Task: estimate the HSE06 result for Nd2NiO4 in No. 139 (under 9 GPa) (remark: not the ground state).
Answer: maximum local spin moment 2.882 μB
Measurements on Nd2NiO4 (low-temperature tetragonal (LTT) Ruddlesden-Popper, P42/ncm) at ambient pressure find an ordered moment of 3.2 μB (powder, for Nd, 1.5 K, earlier experiment).

Q: What does PBE give for Hg2PbP2 in No. 115 (under 1.5 GPa)?
A: The computed band-gap energy is 0.00 eV.

Q: What does HSE06 give for KScSn2O6 in P4/mmm?
A: The computed minimum direct band gap is 3.437 eV.

Q: What does LDA give for TaSi3C4 in No. 156?
A: The D(E) averaged from about 0.2 eV below to about 0.2 eV above EF is 0.365 states/eV per atom.

Task: estimate the PBEsol result for delafossite silver indium oxide.
Answer: lowest zone-center optical phonon frequency (negative if imaginary) 84.17 cm^-1

Q: What does PBEsol give for Sn3SiO8 in No. 12?
A: The average nearest-neighbor distance at the 6-coordinate Sn site is 2.063 Å.

Task: estimate the r2SCAN result for TiCoNi2Al2 in No. 38 (under 12 GPa).
Answer: D(E) averaged from about 0.2 eV below to about 0.2 eV above EF 0.587 states/eV per atom

Q: What does AM05 give for In3AlP2As2 in No. 8 (biaxial ε∥ = +4.5%, (100) plane)?
A: The computed band-gap energy is 0.21 eV.

Task: estimate the PBE result for LaScSb4 in Amm2.
Answer: formation energy from the elements -0.66 eV/atom

Task: estimate the LDA result for Ca6BiSiN2 in No. 225.
Answer: νH 0.202, longitudinal wave velocity of the polycrystalline aggregate 5.814 km s⁻¹, polycrystalline transverse sound velocity 3.553 km s⁻¹ and Debye temperature from elastic constants 421.8 K

Q: What does PBEsol give for LaPt2GeSn in No. 25 (-3% uniaxial deformation along [001])?
A: The cell volume per atom is 20.6 Å³/atom.

Task: estimate the r2SCAN result for silica in No. 46 (biaxial ε∥ = +0.75%, (100) plane) (remark: doubtful).
Answer: reciprocal of the direction-averaged inverse hole effective mass 4.401 m_e

Task: estimate the PBE result for antiperovskite MgCCo3 (AFM, alternating (111) planes).
Answer: D(E) averaged from about 0.4 eV below to about 0.4 eV above EF 0.947 states/eV per atom, maximum local spin moment 0.000 μB and total energy with respect to the ferromagnetically initialised solution 16.23 meV per Co atom

Q: What does LDA give for ZnSiN2 in R3m?
A: The cell volume per atom is 10.2 Å³/atom.

Q: What does LDA give for GeSiO4 in I-4 (-0.75% biaxial strain in the (110) plane)?
A: The computed band-gap energy is 4.32 eV.

Q: What does PBE give for PtNi7Si8 in No. 8 (+1.5% uniaxial deformation along [010])?
A: The longest Pt–neighbour distance in the first coordination sphere is 2.763 Å and the ⟨ε⊥⟩ is -0.569 %.

Task: estimate the GFN1-xTB (tight binding) result for ZrSi5N8 in No. 216.
Answer: compression modulus 215 GPa

Q: What does PET-OMat-S (machine-learned potential) give for IrPt2NiSi4 in No. 6 (biaxial ε∥ = -3%, (100) plane)?
A: The elastic strain energy is 25.37 meV/atom and the half-trace of the in-plane stress tensor (compression negative) is -9.660 GPa.

Task: estimate the LDA result for cubic potassium aluminate.
Answer: cell volume per atom 15.7 Å³/atom
Measurements on KAlO2 (Pbca) find a volume of 14.35 Å³/atom (diffraction).

Q: What does r2SCAN+rVV10 give for MgZn7S6Se2 in P3m1 (-3% biaxial strain in the (0001) plane)?
A: The CBM effective mass is 0.19 m_e.

Q: What does MACE-MPA-0 (machine-learned potential) give for Y2Ti2O5S2 in I4/mmm (at 4 GPa)?
A: The cell volume per atom is 14.8 Å³/atom.

Task: estimate the PET-OMat-S (machine-learned potential) result for Co2PtNi in No. 47.
Answer: cell volume per atom 12.2 Å³/atom

Q: What does PBEsol give for Fe4Ni in No. 166?
A: The D(E) averaged from about 0.2 eV below to about 0.2 eV above EF is 1.046 states/eV per atom, the spin polarization ratio near the Fermi energy is -61.80 % and the maximum local spin moment is 2.638 μB.

Task: estimate the PBE0@PBE result for Mg4ZrN4 in No. 215 (biaxial ε∥ = +1%, (001) plane).
Answer: computed minimum direct band gap 4.453 eV

Task: estimate the PBEsol result for In4GaAlP6 in No. 8 (+1.5% uniaxial deformation along [100]).
Answer: CBM effective mass 0.08 m_e

Task: estimate the PBEsol result for Ga2PAs in P3m1 (at 3 GPa) (remark: without LO-TO splitting).
Answer: highest-frequency Γ mode without LO–TO splitting 366 cm^-1

Task: estimate the PBE result for InGaAl2N4 in I-42m.
Answer: cell volume per atom 12.1 Å³/atom

Q: What does PET-OMat-S (machine-learned potential) give for NiRu in Pmm2?
A: The formation energy from the elements is 0.10 eV/atom.

Q: What does MACE-MPA-0+D3(BJ) (machine-learned potential) give for MgZn5O6 in No. 146?
A: The Voigt–Reuss–Hill shear modulus is 39.75 GPa, the polycrystalline Young's modulus (Hill) is 108.8 GPa, the C11 is 197.7 GPa, the C12 is 120.0 GPa, the C13 is 102.4 GPa and the C33 is 201.4 GPa.

Task: estimate the PBEsol result for SnWO5 in No. 31 (biaxial ε∥ = -3%, (010) plane).
Answer: elastic strain energy 34.69 meV/atom and half-trace of the in-plane stress tensor (compression negative) -13.45 GPa

Q: What does PET-OMat-S (machine-learned potential) give for HfSiC2 in No. 160?
A: The cell volume per atom is 13.4 Å³/atom.

Q: What does PBEsol give for YAlN2 in No. 166?
A: The compression modulus is 198 GPa.